Calculated properties

According to r2SCAN, KFe5CrS7 (Cm) has a volume of 19 Å³/atom.

At the r2SCAN+U level, UOCl (P4/nmm, No. 129) shows a volume of 19 Å³/atom.

At the PBE level, TlBe2I5 (P31m, No. 157) shows a volume of 41 Å³/atom.

According to r2SCAN+rVV10, LiFeBr4 (P21/c, No. 14) has a volume of 28 Å³/atom.

According to B3LYP, rocksalt rubidium fluoride (Fm-3m, No. 225) has a volume of 24 Å³/atom. In experiments on it, the volume is 22.43 Å³/atom (diffraction).

According to r2SCAN, Dy4Os7Sn6 (Im-3m) has a volume of 19 Å³/atom.

According to r2SCAN, Si2ON2 (I4/m) (no spin) has a volume of 13 Å³/atom. As measured, Si2ON2 (Cmc21) has a volume of 11.76 Å³/atom (diffraction).

According to PBE, LiGd2VO6 (P21/c, No. 14) has a volume of 11 Å³/atom.

At the r2SCAN level, BiGaO3 (R3c, No. 161) shows a volume of 12 Å³/atom.

At the HSE06 level, KBe2H5 (C2) shows a volume of 11 Å³/atom.

According to PBE, KGaSe2 (I-42d, No. 122) has a volume of 30 Å³/atom.

At the PBE level, Ag2MgHfO4 (C2/m, No. 12) shows a volume of 14 Å³/atom.

At the r2SCAN level, MnGa (Pmma) shows a volume of 14 Å³/atom.

According to PBE, Mn3Os (I4/mmm, No. 139) has a volume of 12 Å³/atom.

According to r2SCAN+rVV10, Ba2Ca2Bi2O (I4/mmm, No. 139) has a volume of 31 Å³/atom.

According to r2SCAN, KPtTlH6 (F-43m, No. 216) has a volume of 15 Å³/atom.

At the r2SCANh level, Sr2RuH4 (I4/mmm, No. 139) shows a volume of 15 Å³/atom.

According to r2SCAN, Ti2P (P-62m) has a volume of 15 Å³/atom.

According to r2SCAN+rVV10, Ba2SbBSe5 (C2/m, No. 12) has a volume of 31 Å³/atom.

According to r2SCAN, Na3Ru4Ge4 (I-43m, No. 217) has a volume of 19 Å³/atom.

At the PBE level, HoIr3B (Pm-3m) shows a volume of 15 Å³/atom.

According to r2SCAN, CsAu3Se2 (P-3m1, No. 164) has a volume of 31 Å³/atom. Experimentally, CsAu3Se2 (P-3m1) has a volume of 29.64 Å³/atom (diffraction).

At the HSE06 level, KCu2TaSe4 (Ama2, No. 40) shows a volume of 27 Å³/atom. In the lab, KCu2TaSe4 (Ama2) shows a volume of 25.52 Å³/atom (diffraction).

According to PBE, BaYbHf2O6 (Pmc21, No. 26) has a volume of 14 Å³/atom.

According to r2SCAN+U, YFe(BO3)2 (R-3, No. 148) has a volume of 10 Å³/atom.

At the r2SCAN+U level, KFeSi2O6 (C2, No. 5) shows a volume of 16 Å³/atom.

At the r2SCAN+rVV10 level, KOH (potassium hydroxide) (R3m, No. 160) shows a volume of 14 Å³/atom. Experimentally, KOH (P21/c) has a volume of 14.04 Å³/atom (diffraction).

At the r2SCAN level, Co2RhPt2 (P4/m, No. 83) shows a volume of 14 Å³/atom.

According to r2SCAN, Na4CuMn5O10 (C2/m, No. 12) has a volume of 11 Å³/atom.

At the r2SCAN level, CaLa2Cu2O6 (I4/mmm, No. 139) shows a volume of 13 Å³/atom.

At the r2SCAN level, SrCuMn2O6 (C2/m) shows a volume of 13 Å³/atom.

According to PBE, CeB2 (P6/mmm, No. 191) has a volume of 12 Å³/atom.